{"formula": "trigonal As₂BGa(112̄0) slab", "sg": "P3m1, #156", "case": "thickness t = 14.6 Å", "xc": "r²SCAN", "surface energy [J/m2]": 0.37}
{"formula": "CsRbS2", "sg": "Imm2", "case": "neutral Rb vacancy, 32-atom cell", "xc": "r²SCAN", "calculated largest E_g near the Fermi energy [eV]": 2.054, "calculated occupied-unoccupied gap [eV]": 0.000}
{"formula": "tetragonal ordered Hf₀.₅Zr₁.₅Au(110) slab", "sg": "P4mm, #99", "case": "thickness t = 9.2 Å", "xc": "MGGAC", "D(E) averaged from about 0.2 eV below to about 0.2 eV above E_F [states/eV per atom]": 1.266}
{"formula": "monoclinic Ag₅Sn", "sg": "C2/m, #12", "xc": "GGA-PBEsol", "R at 589 nm [%]": 74.65, "n(589 nm)": 1.487, "589 nm extinction coefficient": 4.157, "193 nm extinction coefficient": 1.470}
{"formula": "tetragonal GdO₄Pd₂", "sg": "I4₁/a, #88", "case": "neutral C in an interstitial position, 28-atom simulation cell", "xc": "HSE", "remark": "doubtful: the cells may be in different spin or electronic states, so their differences needn't come from the stated change", "total spin magnetic moment of the cell [Bohr magnetons]": 26}
{"formula": "orthorhombic Mg₂O₄Si", "sg": "Cmc2₁, #36", "case": "Mo incorporated on the Si sublattice, 1/6 substitution", "xc": "WC", "remark": "doubtful: differences from other cells or methods may come from unequal k-meshes, smearings or other settings", "highest spin moment of any atom [Bohr magnetons]": 0.000}
{"formula": "monoclinic Mg₂MnO₃", "sg": "C2/m, #12", "case": "In incorporated on the Mg sublattice, 1/8 substitution", "xc": "PBEsol+DMFT", "highest long-lived on-site d-electron moment in the paramagnetic (PM) phase [Bohr magnetons]": 4.860, "largest instantaneous d-shell magnetic moment [Bohr magnetons]": 4.874}
{"formula": "orthorhombic CaO₅V₂", "sg": "Pmmn, #59", "case": "Se incorporated on the vanadium sublattice, 1/8 substitution", "xc": "HSE", "remark": "doubtful", "calculated largest E_g near the Fermi energy [eV]": 2.666}
{"formula": "monoclinic Al₂Au₅Zn₂(010) slab", "sg": "C2/m, #12", "case": "thickness t = 6.5 Å", "xc": "GGA-PBEsol", "surface energy [J/m2]": 0.93}
{"formula": "tetragonal CoMnPd₆", "sg": "P4/mmm, #123", "case": "neutral O in an interstitial position, 32-atom supercell, elemental reference states", "xc": "HSE", "remark": "doubtful: it includes the strain energy of another functional's geometry", "E_form [eV]": 0.63}
{"formula": "monoclinic GeN₂OSi(010) slab", "sg": "Cc, #9", "case": "thickness t = 11.3 Å", "xc": "HSE", "calculated direct band gap [eV]": 4.014}
{"formula": "rhombohedral GeP", "sg": "R3m, #160", "case": "two-dimensional (2D) nanosheet, 2 monolayers", "measured": "bulk GeP (C2/m): band gap 0.9 eV", "xc": "r²SCAN", "calculated E_g [eV]": 0.91}
{"formula": "monoclinic PSe₂Sr₄", "sg": "P2₁/m, #11", "case": "C incorporated on the P sublattice, 1/4 substitution", "xc": "r²SCAN", "substitution energy [eV]": 4.36}
{"formula": "orthorhombic CaPb₂Te₃(010) slab", "sg": "Immm, #71", "case": "thickness t = 9.6 Å", "xc": "vdW-DF3-opt1", "remark": "doubtful: it includes the strain energy of another functional's geometry", "surface energy [J/m2]": 0.40}
{"formula": "trigonal Br₂Cl₃Cs₂F", "sg": "P3m1, #156", "xc": "SevenNet-l3i5+D3(BJ) (machine-learned potential)", "remark": "doubtful: it relaxed to a cell whose proportions differ from the given one's by over 8%", "highest zone-center phonon frequency of the computed cell [cm^-1]": 335.5}
{"formula": "La2Ir4InGa3", "sg": "P-4m2", "case": "Tl substituting for In, 1 in 4", "xc": "r2SCAN+SOC", "remark": "doubtful: it includes the strain energy of another functional's geometry", "substitution energy [eV]": 0.97}
{"formula": "rhombohedral AgCrTe₂(112̄0) slab", "sg": "R3̄m, #166", "case": "thickness t = 7.9 Å", "xc": "HSE", "calculated E_g [eV]": 0.35}
{"formula": "tetragonal Ir₂SbY₅", "sg": "I4/mcm, #140", "case": "La incorporated on the Y sublattice (3-fold site), 10% La-doped", "xc": "vdW-DF-cx", "D(E) averaged from about 0.4 eV below to about 0.4 eV above E_F [states/eV per atom]": 0.882}
{"formula": "tetragonal Cr₈Rh(101) slab", "sg": "I4/mmm, #139", "case": "thickness t = 8.1 Å", "xc": "HISS", "vacuum work function [eV]": 3.73}
{"formula": "La2GaAl5", "sg": "Amm2", "xc": "r2SCAN+SOC", "remark": "doubtful: it includes the strain energy of another functional's geometry", "formation enthalpy [eV per atom]": -0.52}
{"formula": "HfCrSi", "sg": "Pnma", "xc": "rev-vdW-DF2", "D(E) averaged from about 0.4 eV below to about 0.4 eV above E_F [states/eV per atom]": 0.708}
{"formula": "Ti2Ni2Sn", "sg": "P42/mnm", "case": "(100) surface, 10.1 Å film", "xc": "HSE", "D(E) averaged from about 0.2 eV below to about 0.2 eV above E_F [states/eV per atom]": 0.453}
{"formula": "TiRuIrAl", "case": "(110) film, about 11 Å thick, with In for the outermost Al", "xc": "HISS", "calculated E_g [eV]": 0.00}
{"formula": "tetragonal AsW(110) slab", "sg": "I4₁md, #109", "case": "thickness t = 3.5 Å", "xc": "MACE-MPA-0 (machine-learned potential)", "surface energy [J/m2]": 1.07}
{"formula": "trigonal CoCu₂Ni(112̄0) slab", "sg": "P3m1, #156", "case": "thickness t = 5.0 Å", "xc": "GGA-PBEsol", "surface energy [J/m2]": 2.35}
{"formula": "monoclinic AlO₄W(110) slab", "sg": "C2/m, #12", "case": "thickness t = 14.5 Å", "xc": "LDA", "calculated direct band gap [eV]": 0.722}
{"formula": "Cu₃Ni", "case": "(001)-oriented film, ~13 Å thick ({10-10} of the parent hexagonal lattice), outermost Cu replaced by In", "xc": "HSEsol", "D(E) averaged from about 0.2 eV below to about 0.2 eV above E_F [states/eV per atom]": 0.282}
{"formula": "monoclinic Ca₂Cu₉Sr", "sg": "C2/m, #12", "xc": "MS1", "D(E) averaged from about 0.4 eV below to about 0.4 eV above E_F [states/eV per atom]": 0.415}
{"formula": "tetragonal HfMoN", "sg": "P4/nmm, #129", "case": "C incorporated on the N sublattice, 1/8 substitution", "xc": "PBEsol+U", "D(E) averaged from about 0.4 eV below to about 0.4 eV above E_F [states/eV per atom]": 0.420}
{"formula": "tetragonal MnSnTe₄Tl₂(100) slab", "sg": "I4̄2m, #121", "case": "thickness t = 4.2 Å", "xc": "GGA-PBEsol", "remark": "not the ground state", "net magnetic moment μ [μB/atom]": 0.62}
{"formula": "tetragonal Pb₇S₂Se₄SnTe₂", "sg": "I4/mmm, #139", "xc": "PET-MAD-S 1.6 (machine-learned potential)", "volume [Å³/atom]": 30.2}
{"formula": "tetragonal Fe₂Mn₂Ni₃Pd(110) slab", "sg": "P4/mmm, #123", "case": "thickness t = 7.5 Å", "xc": "PET-OMat-S (machine-learned potential)", "surface energy [J/m2]": 1.94}